HfZr2N3 (P-3m1)
functional: DFT (PBE)
volume: 12.0 Å³/atom

monoclinic ordered W0.75Mo0.25Si2 (C2/m, No. 12), (001) in-plane biaxial strain of +3%
functional: DFT (PBEsol)
volume: 14.0 Å³/atom

cubic elpasolite Rb2KVF6
functional: PET-OMat-S (machine-learned potential)
volume: 18.6 Å³/atom
expt.: volume 17.36 Å³/atom (diffraction)

zinc-blende iron mononitride, (001) in-plane biaxial strain of -2.4%
functional: r2SCAN meta-GGA
volume: 9.2 Å³/atom
expt.: unstrained FeN (F-43m): volume 9.99 Å³/atom (diffraction)

In2PAs (P-4m2), -1.5% biaxial strain in the (001) plane
functional: GFN1-xTB (tight binding)
volume: 26.9 Å³/atom

Ge3S2Se (P-3m1)
functional: DFT (PBE)
volume: 21.5 Å³/atom

rhombohedral nickel phosphorus triselenide (NiPSe3) (R3, No. 146), (0001) in-plane biaxial strain of -1.5%
functional: rev-vdW-DF2
volume: 20.5 Å³/atom

hexagonal ordered W0.25Mo0.75S2 (P-6m2, No. 187)
functional: PET-OMat-S+D3(BJ) (machine-learned potential)
volume: 17.5 Å³/atom